Computed values

* HfTiC2 [Pmmn], on the lattice of HfZrC2: PBEsol bulk resistivity at room temperature 30.5 μΩ-cm
* Ti2AgAl3 [Cmmm]: PBEsol bulk resistivity at room temperature 19.5 μΩ-cm
* NbW2Mo5 [I4/mmm]: r2SCAN bulk resistivity at room temperature 4.6 μΩ-cm
* Sc3Ir2In3 [P-62m], on the lattice of Ti3Ir2In3: r2SCAN bulk resistivity at room temperature 22.3 μΩ-cm
* YAuAl2 [Cmcm]: r2SCAN bulk resistivity at room temperature 21.2 μΩ-cm
* Ta3TiCN3 [Pm]: r2SCAN bulk resistivity at room temperature 48.1 μΩ-cm
* Sr4SnP [P4/mmm]: r2SCAN bulk resistivity at room temperature 49.3 μΩ-cm
* Ni6Ge2Si [P-62m], +1% biaxial strain in the (0001) plane: PBEsol bulk resistivity at room temperature 15.2 μΩ-cm
* YCuGa2Al4 [P4/mmm]: r2SCAN bulk resistivity at room temperature 34.4 μΩ-cm
* VNb3 [P4/mmm]: PBEsol bulk resistivity at room temperature 26.4 μΩ-cm
* TaMo2N3 [Amm2]: PBEsol bulk resistivity at room temperature 36.9 μΩ-cm
* PtPd2NiGe2 [P-4m2]: r2SCAN bulk resistivity at room temperature 26.7 μΩ-cm
* tetragonal SrCuO2, +3.6% uniaxial strain along [110]: PBEsol bulk resistivity at room temperature 13.2 μΩ-cm
* TiMoCAs [P-6m2]: PBEsol bulk resistivity at room temperature 46.2 μΩ-cm
* Ti6ZnSb2 [P-62m]: PBEsol bulk resistivity at room temperature 47.8 μΩ-cm
* TaWTi [Amm2]: r2SCAN bulk resistivity at room temperature 25.6 μΩ-cm
* CaNiPN [P4/nmm]: r2SCAN bulk resistivity at room temperature 29.8 μΩ-cm
* PtPd [P-6m2]: PBEsol bulk resistivity at room temperature 17.8 μΩ-cm
* Ti3Ir2NiZn3 [P-62m]: PBEsol bulk resistivity at room temperature 115.3 μΩ-cm
* YCuAl [C2/m]: PBEsol bulk resistivity at room temperature 34.5 μΩ-cm
* AuCuCoSn [P3m1]: PBEsol bulk resistivity at room temperature 26.2 μΩ-cm
* TaWRu3Co3 [P4mm]: PBEsol bulk resistivity at room temperature 16.3 μΩ-cm
* orthorhombic OsB2 [Pmmn]: r2SCAN bulk resistivity at room temperature 25.6 μΩ-cm; vs measured: resistivity 36 μΩ cm (orthorhombic, ceramic, 300 K, four-probe ac resistivity)
* HfTi2Zn [P4/mmm]: PBEsol bulk resistivity at room temperature 44.7 μΩ-cm